At the r2SCAN+rVV10 level, CaGaBr in P-3m1 shows a volume of 27 Å^3/atom.
At the DFT (r2SCAN) level, CsWO3(OH) in P2_1/c, #14 shows a volume of 15 Å^3/atom.
At the DFT (r2SCAN) level, CsAu4 in P-6m2, #187 shows a volume of 26 Å^3/atom.
According to r2SCAN+rVV10, KLi3Ta4O12 in Im-3, #204 has a volume of 11 Å^3/atom.
According to r2SCAN+rVV10, Hf3Hg2B4 in P-3m1 has a volume of 14 Å^3/atom.
At the r2SCAN+rVV10 level, Cd2ZnTeO6 in P-1, #2 shows a volume of 13 Å^3/atom.
At the hybrid DFT (HSE06) level, indium fluoride (InF3) in R-3c, #167 shows a volume of 16 Å^3/atom. As measured, it has a volume of 15.19 Å³/atom (diffraction).
At the DFT (r2SCAN) level, LaBiO2Cl2 in P4mm, #99 shows a volume of 19 Å^3/atom.
At the DFT (r2SCAN) level, Ta2NbO3 in P4/mmm, #123 shows a volume of 12 Å^3/atom.
At the DFT (r2SCAN) level, LiPdBe2 in Fm-3m, #225 shows a volume of 11 Å^3/atom.
According to r2SCAN+rVV10, CsSnBrCl2 in P2_1/c, #14 has a volume of 35 Å^3/atom.
At the r2SCAN+rVV10 level, NaGaBr4 in I41/a shows a volume of 29 Å^3/atom.
According to r2SCAN+D4, scandium oxide (Sc2O3) in R-3c, #167 has a volume of 12 Å^3/atom. Measurements on Sc2O3 (Ia-3) find a volume of 11.96 Å³/atom (diffraction).
At the DFT (r2SCAN) level, scandium pyrogermanate (Sc2Ge2O7) in P4_12_12, #92 shows a volume of 12 Å^3/atom.
According to DFT (r2SCAN), Li2ThIn in Fm-3m, #225 has a volume of 21 Å^3/atom.
According to DFT (r2SCAN), Ca3Au4 in R-3, #148 has a volume of 23 Å^3/atom.
According to DFT (r2SCAN), K2TeS2 in Imm2, #44 has a volume of 30 Å^3/atom.
According to DFT (r2SCAN), La2Si6O15 in R-3c, #167 has a volume of 14 Å^3/atom.
According to DFT (r2SCAN), ScTiPt2 in Fm-3m has a volume of 17 Å^3/atom.
At the r2SCAN+rVV10 level, ThZrI4 in P2_1/m, #11 shows a volume of 34 Å^3/atom.
According to DFT (PBEsol), ScMoGeH in I4/mmm has a volume of 13 Å^3/atom.
According to DFT (r2SCAN), Mo2SbS2 in P2_1/m, #11 has a volume of 19 Å^3/atom. As measured, it has a volume of 18.68 Å³/atom (diffraction).
According to DFT (r2SCAN), LiPtZnSb in F-43m, #216 has a volume of 17 Å^3/atom.
At the DFT (r2SCAN) level, NaCoBeH6 in P3m1, #156 shows a volume of 10 Å^3/atom.